Computed values

## Hg2SiS4 (I-42m), (101) surface, 5.0 Å film
hybrid DFT (HSE06) results
calculated band gap Eg: 3.22 eV

## CaZnIn4, (110) film, about 13 Å thick (on the ordered crystal's own axes), with Li for the outermost Ca
DFT (PBEsol) results
calculated band gap Eg: 0.00 eV

## BaYCu2Ge2 (P-3m1), neutral interstitial oxygen (O_i), 24-atom cell
DFT (PBEsol) results
mean density of states in a window of roughly ±0.4 eV centred on EF: 0.357 states/eV per atom

## PtTe5 (P2/m)
rVV10 results
mean density of states in a window of roughly ±0.2 eV centred on EF: 0.276 states/eV per atom

## Sb6SeTe8 (P3m1), substitutional bismuth on the tellurium site (BiTe) (site 7 of 8), 1 in 32
HSE06+D3(BJ) results
calculated occupied-unoccupied gap: 0.000 eV

## HfNi8 (I4/mmm)
MS1 results
net spin moment: 0.42 Bohr magnetons per atom

## Mg2Y3Au3Zn (Amm2)
BEEF-vdW results
remark: doubtful: it includes the strain energy of another functional's geometry
formation energy per atom: -0.65 eV/atom

## Pt2Si (I4/mmm), Cu substituting for Si, 1 in 8
r2SCAN+rVV10 results
remark: doubtful: the cell's symmetry or starting geometry may have kept it from a lower structure
mean density of states in a window of roughly ±0.4 eV centred on EF: 0.250 states/eV per atom

## ordered Sn0.5Ge0.25Si0.25 (P-3m1)
MACE-MPA-0 (machine-learned potential) results
softest optical mode frequency at q = 0 (negative if unstable): 35.71 cm^-1

## CaLa2Zn (Immm), (001) surface, 6.1 Å film
hybrid DFT (HSE06) results
work function φ: 2.66 eV

## VMo5 (Cmmm), (100) surface, 6.6 Å film
DFT (PBEsol) results
remark: doubtful
mean density of states in a window of roughly ±0.2 eV centred on EF: 1.077 states/eV per atom

## MgSn4Se5 (C2/m), substitutional bismuth on the tin site (BiSn) (site 2 of 2), 1 in 12
hybrid DFT (HSE06) results
remark: doubtful: a reported test of magnetic order or of stability may not show what is said of it
substitution energy: 0.79 eV

## MgRh3B (Amm2), neutral boron interstitial (B_i), 30-atom cell, from the pure elements
MACE-MPA-0 (machine-learned potential) results
defect formation energy: -0.37 eV

## Au3Bi5Sb (P31m), (10-10) surface, 5.9 Å film
hybrid DFT (HSE06) results
calculated band gap Eg: 0.00 eV

## Sc4SnSe2S (Imma)
DFT (PBEsol) results
incompressibility: 85 GPa

## MgAgSn (F-43m), (110) surface, 9.1 Å film
r2SCAN+SOC results
work function φ: 4.39 eV

## MnCo4Ni4, (100) film, about 11 Å thick (on the ordered crystal's own axes), with Pd for the outermost Ni
HSEsol results
calculated band gap Eg: 0.00 eV

## SrAg2Te2 (P-3m1), (10-11) surface, 10.6 Å film
PET-OMat-S (machine-learned potential) results
surface formation energy: 0.15 J m⁻²

## chalcopyrite CdGeP2 (I-42d), substitutional fluorine on the phosphorus site (FP), 1 in 16
vdW-DF results
remark: doubtful: it includes the strain energy of another functional's geometry
substitution energy: -1.74 eV

## VBr2 (P-3m1)
r2SCAN+D3(BJ) results
remark: not the ground state
a: 3.799 Å
c lattice constant: 6.135 Å
experiment: a = 3.77 Å

## TaNb2Mo3 (Cmm2)
SevenNet-l3i5 (machine-learned potential) results
remark: without LO-TO splitting
maximum zone-center phonon frequency (no LO-TO splitting): 228 cm^-1

## high quartz (SiO2)
hybrid DFT (HSE06) results
a: 5.064 Å
c lattice constant: 5.545 Å
density ρ: 2.431 g/cm^3
average nearest-neighbour interatomic distance: 1.608 Å
average nearest-neighbor distance around Si (CN = 4): 1.608 Å
experiment: a = 5, c = 5.5 Å (β-quartz), density = 2.52 g/cm³ (high quartz, theoretical density, high-temperature phase)

## Sr2Rh4InAs3 (C222), substitutional gold on the rhodium site (AuRh) (site 2 of 3), 1 in 12
DFT (r2SCAN) results
a: 6.238 Å
unit-cell edge length b: 6.066 Å
c lattice constant: 10.39 Å
average of the 4 shortest interatomic distances from the doping site: 2.633 Å
atomic volume change ΔΩ/Ω0: 1.916 %

## ScCr2W3 (Cm)
PET-OMat-S (machine-learned potential) results
GH: 77.44 GPa
Young's modulus E in the Hill approximation: 206.5 GPa
highest phonon frequency at q = 0 for the cell used in the calculation: 306.3 cm^-1
energy relative to the composition-weighted average of ScCr5 and ScW5 in their C2/m forms: -3.612 meV atom⁻¹
Poisson's ratio from the Hill-averaged bulk and shear moduli: 0.333
longitudinal sound velocity vl (polycrystalline): 4.929 km/s